DFT results

With DFT-LDA, we obtain for Ge1 Hf2 O8 Si1 (space group C2/m, no. 12) a volume of 10 Å³/atom.
With DFT (PBE), we obtain for zinc-blende BP (space group F-43m, no. 216) a volume of 12 Å³/atom. In the lab, it shows a volume of 11.68 Å³/atom (diffraction).